Simulation summary

As measured, GaAlO3 (alloy, R-3c) has a band gap of 6.45 eV (film, XPS energy-loss onset). When GaAlO3 (R3c) is calculated with PBE, the theoretical band-gap energy is 3.98 eV. We ran RPBE on Ta2NbCN2 (Pm) (-1.5% biaxial strain in the (100) plane) and found that its theoretical band-gap energy is 0.00 eV. We ran rev-vdW-DF2 on cubic Laves phase CaAl2 and found that its theoretical band-gap energy is 0.00 eV. In the lab, NdCuO2 (R-3m) shows an optical gap of 3.14 eV (powder). We ran PBE on delafossite-type NdCuO2 and found that its theoretical band-gap energy is 0.51 eV. We ran PBE0@PBE on β-Ge3N4 (P63/m) (+1% biaxial strain in the (0001) plane) and found that its theoretical band-gap energy is 3.76 eV. When CdZnS2 (P3m1) (P3m1 configuration, 50% heteroatomic pairs) is calculated with LDA, the theoretical band-gap energy is 1.48 eV. Experimentally, CdTe (F-43m) has a band gap of 1.4 eV (p-type electrode). We ran PBEsol on CdTe and found that its theoretical band-gap energy is 0.64 eV. We ran PBEsol on CrCoNi2B4 (Pm) (biaxially strained by -1.5% in the (001) plane) and found that its theoretical band-gap energy is 0.00 eV. When Ni3Sb (Pm-3m) is calculated with PBE, the theoretical band-gap energy is 0.00 eV. We ran LDA on Hf5CN4 (R-3m) (biaxially strained by -0.75% in the (0001) plane) and found that its theoretical band-gap energy is 0.00 eV. When Ti8Mo4CN3 (P-3m1) (pressurized to 8 GPa) is calculated with r2SCAN, the theoretical band-gap energy is 0.00 eV. We ran PBE+D3(BJ) on Sr2CuO2Br2 (I4/mmm) and found that its theoretical band-gap energy is 0.00 eV.